DFT results

Task: estimate the PBE0 result for InCs2Br2Cl3 (space group Fmm2) (remark: doubtful: it relaxed to a cell whose proportions differ from the given one's by over 8%).
Answer: mixing energy relative to Cs2InCl5 and Cs2InBr5 in the I4mm structure -0.191 meV per atom

Q: What does hybrid DFT (HSE06) give for a Ti4SiC2S(11-20) slab (space group P-6m2) (4.6 Å thin film)?
A: The density of states within about 0.2 eV of the Fermi energy is 0.234 states/eV per atom.

Task: estimate the MACE-MPA-0 (machine-learned potential) result for the point defect Sn_Sb in Sr4SbTe3 (space group Pm-3m) (substitution level 1/4).
Answer: substitution energy 1.13 eV

Q: What does hybrid DFT (HSE06) give for Pb2AlZr5 (space group I4/mcm)?
A: The density of states within about 0.4 eV of the Fermi energy is 0.714 states/eV per atom.

Task: estimate the DFT-PBEsol result for the neutral point defect Ni_i in Al9Cu4Ni2 (space group P-3m1) (45-atom host supercell).
Answer: density of states within about 0.4 eV of the Fermi energy 0.234 states/eV per atom

Task: estimate the DFT (r2SCAN) result for Ba2CoMoO6 (space group Fm-3m).
Answer: spin polarization P close to the Fermi level -99.75 % and maximum local spin moment 2.714 μ_B
In experiments on Ba2CoMoO6 (Fm-3m), the ordered moment is 2 μB (for Co, 4 K, neutron diffraction).

Task: estimate the r2SCAN+SOC result for hexagonal close-packed Ru.
Answer: density of states within about 0.4 eV of the Fermi energy 0.780 states/eV per atom

Task: estimate the HLE16 result for a cation-ordered orthorhombic TiZnN2(010) slab (16.2 Å thin film).
Answer: EA 3.34 eV

Q: What does HSE12 give for a SnPb2MgSe4(010) slab (space group C2/m) (4.2 Å thin film)?
A: The VBM depth below vacuum is 5.42 eV.

Q: What does DFT (r2SCAN) give for Pd3Se2 (space group R32)?
A: The a is 6.456 Å and the unit-cell edge length c is 7.853 Å.

Q: What does hybrid DFT (HSE06) give for a neutral Pt vacancy (next to 8 Pt and 4 Zn) in Pt6ZnSb (space group P4/mmm) (32-atom cell, from the pure elements) (remark: doubtful: it includes the strain energy of another functional's geometry)?
A: The defect formation energy is 1.79 eV.

Task: estimate the HSE03 result for a Cu3Ag(110) slab (space group P4/mmm) (11.4 Å thin film).
Answer: calculated bandgap energy 0.00 eV

Task: estimate the DFT (r2SCAN) result for the point defect Se_P in Zn2CaP2 (space group P-3m1) (substitution level 1/12).
Answer: a 4.063 Å, unit-cell edge length c 6.769 Å, average bond length at the dopant site (4 nearest neighbors) 2.667 Å and relative change in volume per atom 1.668 %

Q: What does DFT (r2SCAN) give for a Cr2FeSe4(010) slab (space group C2/m) (9.0 Å thin film)?
A: The EA is 4.93 eV.

Q: What does MS0 give for Sc3Te4 (space group Pbam)?
A: The density of states within about 0.4 eV of the Fermi energy is 0.348 states/eV per atom.

Q: What does r2SCAN+D4 give for Al6Ga2B8CN15 (space group P1) (remark: doubtful)?
A: The calculated occupied-unoccupied gap is 0.000 eV.

Q: What does r2SCAN+SOC give for the point defect Sc_Ti in 1T-TiTe2 (substitution level 1/9)?
A: The density of states within about 0.4 eV of the Fermi energy is 0.388 states/eV per atom.

Q: What does PBEsol0 give for the neutral point defect Mn_i in Co3MnMgO8 (space group C2) (26-atom host supercell)?
A: The total spin moment ms of the cell is 11 μ_B and the maximum local spin moment is 3.728 μ_B.

Task: estimate the r2SCAN+D3(BJ) result for Bi substituting for Te (site 3 of 6) in WMoSeTe3 (space group Pm) (16.7% Bi).
Answer: density of states within about 0.4 eV of the Fermi energy 0.396 states/eV per atom

Q: What does BLYP give for Pd substituting for W in WGe2 (space group I4/mmm) (1 in 9) (remark: doubtful: it includes the strain energy of another functional's geometry)?
A: The substitution energy is 0.07 eV.

Q: What does DFT-PBEsol give for Zn2SrRb2SeS3 (space group Cm)?
A: The ΔHf is -1.24 eV/atom.

Task: estimate the PET-OMat-S (machine-learned potential) result for Al2InZn2 (space group I4/mmm).
Answer: elastic stiffness c44 14.59 GPa, Poisson's ratio (Voigt–Reuss–Hill average) 0.369, polycrystalline P-wave velocity 3.841 km/s, vt (polycrystal) 1.748 km/s and Debye temperature derived from elastic moduli 219.2 K

Task: estimate the DFT (r2SCAN) result for Pt7PdW2Mo2 (space group Pmm2).
Answer: average bond length from Pd to its 12 closest atoms 2.773 Å

Q: What does DFT-PBEsol give for Cu5Ge (space group R32)?
A: The density of states within about 0.4 eV of the Fermi energy is 0.275 states/eV per atom.